Calculated properties

When orthorhombic BeCOSi (Pmm2) is calculated with GGA-PBEsol, the computed widest gap near the Fermi level is 0.564 eV and the computed gap between filled and empty levels is 0.564 eV.
When a neutral As_i center in monoclinic AsB6Ga (C2) (32-atom cell) is calculated with rSCAN, the density of states within about 0.4 eV of the Fermi level is 0.127 states/eV per atom.
We ran GGA-PBE on a two-dimensional structure of monoclinic Sb4Se3Te3 (C2/m) (2 layers) and found that its ionization potential is 4.76 eV.
We ran HSE06@PBE on CdSb-type zinc monoarsenide and found that its computed band gap is 0.91 eV. As measured, it has a band gap of 0.9 eV (diffuse reflectance).
When a two-dimensional structure of 4H-tin disulfide (3 layers) is calculated with PBE0@PBE, the computed band gap is 2.85 eV. When bulk SnS2 (4-layer polytype, P63mc) is measured, the band gap is 2.22 eV (optical absorption).
When a Ge_In center (site 1 of 2) in tetragonal AgCuIn2Te4 (I-4) (1 in 8) is calculated with r²SCAN, the computed gap between filled and empty levels is 0.000 eV.
We ran GGA-PBEsol on a (110)-oriented surface of B2 MnNi (6.1 Å film) and found that its work function is 4.71 eV.
We ran GGA-PBEsol on the (001) surface of CoNiGeSi (P21/m) (5.8 Å film) and found that its work function is 4.49 eV.
When triclinic CuF8Na4Pd (P-1) is calculated with r²SCAN (remark: doubtful), the hole mass (harmonic mean over directions) is 2.768 m_e.
We ran GGA-PBE on a (100)-oriented surface of tetragonal tungsten digermanide (WGe2) (I4/mmm) (6.7 Å film) and found that its density of states within about 0.2 eV of the Fermi level is 0.757 states/eV per atom.
When CaY2Se4 (P2/m) is calculated with PET-OMat-S (machine-learned potential), the elastic Debye temperature is 262.2 K.
We ran r2SCAN+D3(BJ) on trigonal MoNbS8W2 (P3m1) and found that its density of states within about 0.4 eV of the Fermi level is 0.195 states/eV per atom.